Formula	Space group	experiment	Method	Atomic volume [Å3/atom]
CrUO₉S	P1̄	-	r2SCAN+rVV10	14.6
europium aluminum germanide (EuAl₂Ge₂)	P3̄m1	volume = 22.51 Å³/atom (293 K, diffraction)	r2SCAN	22.1
Ac2O2Te	I4/mmm	-	r2SCAN	24.7
BST50	I4mm	-	r2SCAN	12.4
Ca2IrH5	I4mm	-	r2SCAN	11.8
AlGeAsO₆	P312	-	r2SCAN	9.1
RbYO2	I-42d	-	r2SCAN	21.8
HfCu4In	F-43m	-	r2SCAN	14.4
DyNbO4	I41/a	-	r2SCAN	12.3
CsLi4GaO4	C2	-	r2SCAN	11.9
Sr3Pd2As2	C2/m	-	r2SCAN	30.6
magnesium beryllium sulfide (MgBe₁₅S₁₆)	I4̄3m	-	r2SCAN	14.9